| formula | symmetry | system | functional | computed band gap [eV] | experiment |
|---|---|---|---|---|---|
| SrGaGeH | P3m1 | - | rSCAN | 0.85 | - |
| hafnium tin oxide (HfSnO4) | I41/amd | - | HSE06 | 4.12 | - |
| zinc-blende CdS | F-43m | -1.5% biaxial strain in the (111) plane | PBE | 1.03 | unstrained CdS (zincblende, F-43m): band gap = 2.4 eV (300 K, direct) |
| rubidium silver chloride (RbAg3Cl4) | Pm-3m | - | LDA | 0.80 | - |
| Ba-I | - | uniaxial strain ∥ [111]: -2.4% | r2SCAN | 0.00 | unstrained Ba (Im-3m): band gap = 0 eV (a metal, no gap) |
| yttrium scandium indium nitride (YScInN3) | I4mm | - | r2SCAN | 1.07 | - |
| fluorite-type LaH2 | Fm-3m | +3% biaxial strain in the (001) plane | PBE | 0.00 | unstrained LaH2 (Fm-3m): band gap = 0 eV (metallic, no gap) |
| zinc blende BeTe | - | - | GW (G₀W₀@PBEsol) | 2.71 | band gap = 2.8 eV (zinc blende, 300 K, indirect, optical reflection) |
| lithium copper gallium telluride (LiCuGa2Te4) | I-4 | - | LDA | 0.92 | - |
| O3-NaCoO2 | - | (0001)-plane biaxial strain: +1% | B3LYP | 4.12 | - |
| rhombohedral NaN3 | - | under 2.5 GPa | PBE0@PBE | 5.94 | - |
| BaClI | P4/nmm | - | HSE06@PBE | 4.50 | - |